Computed values

With vdW-DF-C09, we obtain for rhombohedral CaF6Mn (R-3m) a maximum spin magnetic moment on a single atom of 2.634 μB.

With PBEsol+SOC, we obtain for Sr2CuPdCl8 (Fmmm) (remark: not the ground state) a maximum spin magnetic moment on a single atom of 0.488 μB and a maximum absolute site-resolved orbital moment m_orb of 0.026 μB.

Calculations on Ni2GeO4 (Fd-3m) (+1% biaxial strain in the (001) plane) with r2SCAN+rVV10 yield a maximum spin magnetic moment on a single atom of 1.676 μB, an energy difference ΔE with respect to the unstrained lattice of 1.964 meV atom⁻¹ and an average in-plane normal stress (+ tensile, − compressive) of 3.151 GPa. In the lab, unstrained Ni2GeO4 (spinel, Fd-3m) shows an ordered moment of 2.2 μB (for Ni, neutron diffraction).

With DFT (PBEsol), we obtain for rhombohedral cesium hexafluoroosmate(V) (R-3) (uniaxial [1-100] strain of +3%, laterally clamped) a maximum spin magnetic moment on a single atom of 1.587 μB.

With BEEF-vdW, we obtain for triclinic manganese tungstate (P-1) (in the unit cell of CuWO4) a maximum spin magnetic moment on a single atom of 4.372 μB. Experiment gives unstrained MnWO4 (P2/c) an ordered moment of 4.42 μB (for Mn).

Calculations on monoclinic CuC4N2H4Cl2 (C2/m) (external pressure of 6 GPa) with r2SCANh yield a maximum spin magnetic moment on a single atom of 0.654 μB.

Calculations on monoclinic CePd2Sb2Zr (C2/m) (uniaxial strain ε = -1.5% along [11-20]) with hybrid DFT (HSE06) yield a maximum spin magnetic moment on a single atom of 0.990 μB.

With DFT (PBEsol), we obtain for rhombohedral Ga3GdO6 (R3) (uniaxial strain ε = -1.2% along [0001]) a maximum spin magnetic moment on a single atom of 6.831 μB, an energy difference ΔE with respect to the unstrained lattice of 0.952 meV atom⁻¹ and a uniaxial stress (+ tensile, − compressive) of -2.352 GPa.

Calculations on tetragonal MgMnO2 (P4/mmm) with r2SCAN+rVV10 (remark: not the ground state) yield a maximum spin magnetic moment on a single atom of 4.371 μB.

With DFT (r2SCAN), we obtain for Cs2KCuF6 (Fm-3m) (-2.4% biaxial strain in the (111) plane) a maximum spin magnetic moment on a single atom of 1.229 μB, an energy difference ΔE with respect to the unstrained lattice of 4.315 meV atom⁻¹ and an average in-plane normal stress (+ tensile, − compressive) of -1.642 GPa.

Calculations on layered perovskite rubidium tetrafluoromanganate(II) with r2SCAN+rVV10 yield a maximum spin magnetic moment on a single atom of 4.403 μB.

Calculations on VMoO5 (P4/n) with r2SCAN+D3(BJ)-ATM yield a maximum spin magnetic moment on a single atom of 0.724 μB. Experimentally, VMoO5 (P4/n) has an ordered moment of 0.41 μB (for V, 2 K, neutron powder diffraction).